Simulation summary

r²SCANh run on Ti₂CO₂ (space group I4̄m2) finished: calculated bandgap energy = 1.81 eV
WC run on CdHgSSe (space group P3m1), uniaxial ε_[112̄0] = +1.5%, ε⊥ = 0 finished: calculated bandgap energy = 0.00 eV
GGA-PBEsol run on B20 cobalt monosilicide, (001)-plane biaxial strain: +1%, cell clamped out of plane finished: calculated bandgap energy = 0.00 eV
HSE run on TaNb₃As₂P₂ (space group Cm), uniaxial ε_[010] = -2.4%, ε⊥ = 0 finished: calculated bandgap energy = 0.00 eV
GGA-PBEsol run on hexagonal zinc sulfide finished: calculated bandgap energy = 1.94 eV; vs experimental value: band gap 3.91 eV (2H, 2 K, gap at Gamma)
PW91 run on CsW₂N₆ (space group Fd3̄m), pressurized to 5 GPa finished: calculated bandgap energy = 0.00 eV
HSE06@PBE run on PbSnO₂ (space group R3m), -3% equibiaxial strain in (0001) finished: calculated bandgap energy = 1.70 eV
PBE0 run on Sn2CSi5 (space group Cmm2), at 4 GPa (remark: doubtful: the k-points may have missed a band edge, or a crossing of bands) finished: calculated bandgap energy = 0.43 eV
LDA run on Fe₄Co (space group R3̄m), -1.2% equibiaxial strain in (0001) (remark: doubtful) finished: calculated bandgap energy = 0.00 eV
GW (G₀W₀@PBE) run on Ga₂AlN₃ (space group P3m1) finished: calculated bandgap energy = 3.63 eV; vs experimental value: Ga2AlN3 (alloy, P63mc): band gap 4.09 eV (film, photoluminescence peak)
WC run on SnPb₂O₆ (space group C2/m) finished: calculated bandgap energy = 0.00 eV
optB88-vdW run on BaSrPt2O6 (space group P-6m2), at 2.5 GPa finished: calculated bandgap energy = 1.64 eV
r²SCAN run on Mn₆O (space group P3̄1m), under uniaxial strain of +0.5% in the [0001] direction finished: calculated bandgap energy = 0.00 eV
HSE06@PBE run on GaAlAs₂ (space group Pmc2₁) finished: calculated bandgap energy = 1.78 eV
PBE0 run on zinc telluride (ZnTe), uniaxial ε_[001] = +1.6%, ε⊥ = 0 finished: calculated bandgap energy = 2.39 eV; vs experimental value: unstrained ZnTe (F-43m): band gap 2.28 eV (298 K)
HSE run on GeSSe (space group Cc), under uniaxial strain of -1% in the [001] direction finished: calculated bandgap energy = 2.90 eV
HSE06@PBE run on PbSbAsO₆ (space group P312), -1% equibiaxial strain in (0001) finished: calculated bandgap energy = 3.29 eV
GGA-PBEsol run on CuSbOSe (space group R3m) finished: calculated bandgap energy = 0.31 eV
GLLB-SC run on PbAs₂O₆ (space group P3̄1m), pressurized to 2.5 GPa finished: calculated bandgap energy = 3.63 eV
HSE run on SnHfO₄ (space group Cmmm) finished: calculated bandgap energy = 4.10 eV
GGA-PBEsol run on Hf₃SnO₈ (space group P4̄m2) finished: calculated bandgap energy = 2.61 eV
GGA-PBEsol run on Mg4ZrTiO8 (space group C2/m), +3% uniaxial strain along [001] finished: calculated bandgap energy = 3.00 eV
r²SCAN run on tetragonal strontium stannate (space group I4/mcm) finished: calculated bandgap energy = 2.17 eV; vs experimental value: SrSnO3 (Pnma): band gap 3.9 eV (powder, 295 K, UV-Vis-NIR reflectance)
r²SCAN run on HfTiVN₃ (space group P3̄m1), P3̄m1 site ordering, fraction of unlike pairs = 0% finished: calculated bandgap energy = 0.00 eV
GW (G₀W₀@PBE) run on rock-salt silver chloride (space group Fm3̄m), -1% equibiaxial strain in (111) finished: calculated bandgap energy = 2.38 eV; vs experimental value: unstrained AgCl (Fm-3m): band gap 3.2 eV (indirect)
LDA run on Co₂Ni₂SiGe₃ (space group Pm), +0.8% equibiaxial strain in (001) finished: calculated bandgap energy = 0.00 eV
vdW-DF-cx run on 2H-tin disulfide (space group P3̄m1), -2.4% equibiaxial strain in (0001) finished: calculated bandgap energy = 1.25 eV; vs experimental value: unstrained SnS2 (P-3m1): band gap 2.17 eV
HSE06@PBE run on SrMgHfZrO₆ (space group Pmm2), pressurized to 4 GPa finished: calculated bandgap energy = 4.46 eV
HSE run on SnSiO₄ (space group Cmmm) finished: calculated bandgap energy = 3.64 eV
HSE06@PBE run on MgZnO₂ (space group R3m), +2% equibiaxial strain in (0001) finished: calculated bandgap energy = 3.26 eV; vs experimental value: MgZnO2 (alloy, P63mc): band gap 4.5 eV (film)
GGA-PBE run on Fe2GaN3 (space group Imm2), -1.2% biaxial strain in the (100) plane finished: calculated bandgap energy = 0.00 eV
rVV10 run on SbBN2 (space group C2/m), +1.2% biaxial strain in the (100) plane finished: calculated bandgap energy = 0.20 eV